Task: estimate the DFT-PBEsol result for TiCr2NbO8 [No. 21] (at 6 GPa).
Answer: net spin moment 0.4 μ_B/atom

Q: What does DFT-r2SCAN give for Pd4Ni [R-3m] (spins alternating (11-20) planes)?
A: The net spin moment is 0.0 μ_B/atom.

Q: What does DFT (LDA) give for Tl4MnSnF12 [No. 166] (at 6 GPa)?
A: The net spin moment is 0.2 μ_B/atom.

Q: What does r²SCAN+rVV10 give for TaMoCo5Ni [No. 123]?
A: The net spin moment is 0.2 μ_B/atom.

Q: What does r²SCANh give for Li2MnSiSe4 [I-42m]?
A: The net spin moment is 0.6 μ_B/atom.

Task: estimate the DFT-HSE06 result for Mn6ZnSnN2 [No. 123] (uniaxially strained by +3% along [100]).
Answer: net spin moment 2.2 μ_B/atom

Q: What does DFT-HSE06 give for HfVO4 [C2/m] (+2.4% biaxial strain in the (001) plane, other dimensions held)?
A: The net spin moment is 0.2 μ_B/atom.

When VPt3 (I4/mmm) is measured, the saturation moment per atom is 0.025 μB (4.2 K, high-field magnetization to 150 kOe).
Q: What does DFT-r2SCAN give for D022 VPt3?
A: The net spin moment is 0.3 μ_B/atom.

Q: What does BLYP give for BaCaIr2O8 [No. 5]?
A: The net spin moment is 0.2 μ_B/atom.

Task: estimate the DFT-PBEsol result for CeCdPO [No. 166].
Answer: net spin moment 0.2 μ_B/atom

Q: What does DFT-r2SCAN give for FeRh4AuGa2 [No. 123]?
A: The net spin moment is 0.6 μ_B/atom.

Task: estimate the PBEsol+SOC result for Gd2CN2O2 [No. 164] ((0001) plane strained biaxially by +0.75%).
Answer: net spin moment 2.0 μ_B/atom

Q: What does AM05 give for CoPt2 [Immm] (spins up-up-down-down)?
A: The net spin moment is 0.0 μ_B/atom.

Task: estimate the DFT (LDA) result for Fe2ZrGa2 [No. 139].
Answer: net spin moment 0.9 μ_B/atom

Q: What does PBEsol+SOC give for UPd5Al2 [No. 139] (+2.25% biaxial strain parallel to (110), zero out-of-plane strain)?
A: The net spin moment is 0.2 μ_B/atom.

Q: What does DFT-PBEsol give for cubic PbVO3 [No. 221]?
A: The net spin moment is 0.1 μ_B/atom.

Task: estimate the DFT-PBEsol result for Li2FeBr5 [No. 8].
Answer: net spin moment 0.0 μ_B/atom

Task: estimate the Hartree-Fock result for orthorhombic perovskite ScVO3.
Answer: net spin moment 0.4 μ_B/atom

Task: estimate the DFT-r2SCAN result for LiUFe4Sb4 [No. 65].
Answer: net spin moment 1.3 μ_B/atom

Q: What does DFT-PBEsol give for Ni7Au2 [P-62m]?
A: The net spin moment is 0.5 μ_B/atom.

Q: What does BEEF-vdW give for RhCo4Ga5 [No. 123]?
A: The net spin moment is 0.1 μ_B/atom.

Q: What does DFT-HSE06 give for Hf2FeGe [No. 63]?
A: The net spin moment is 0.2 μ_B/atom.

Q: What does WC give for LuVPO [Pmma] (on the lattice of LuVAsO)?
A: The net spin moment is 0.0 μ_B/atom.

Q: What does SOGGA give for oxygen (O) [No. 136]?
A: The net spin moment is 1.0 μ_B/atom.

Q: What does PBEsol+SOC give for CsEuTe2 [No. 194] (uniaxially strained by -2.4% along [0001])?
A: The net spin moment is 1.5 μ_B/atom.

Q: What does DFT-r2SCAN give for Fe5Ga [No. 65]?
A: The net spin moment is 2.2 μ_B/atom.

Experiment gives FePt (P4/mmm) a net moment of 1.7 μB/atom.
Q: What does DFT-r2SCAN give for fct iron platinum?
A: The net spin moment is 1.8 μ_B/atom.

Task: estimate the HISS result for Fe7InN2 [No. 225] ((001) plane strained biaxially by +0.75%) (remark: doubtful).
Answer: net spin moment 1.8 μ_B/atom

Task: estimate the DFT-HSE06 result for Fe3Ir4Si [I4/mmm].
Answer: net spin moment 0.0 μ_B/atom

Q: What does DFT-PBEsol give for U2Mn3Si [P63/mmc] (remark: doubtful)?
A: The net spin moment is 0.4 μ_B/atom.

Q: What does LDA (VWN) give for FeNiSe [P-3m1]?
A: The net spin moment is 0.9 μ_B/atom.

Q: What does DFT-r2SCAN give for GdRu2GeSi [No. 107]?
A: The net spin moment is 1.4 μ_B/atom.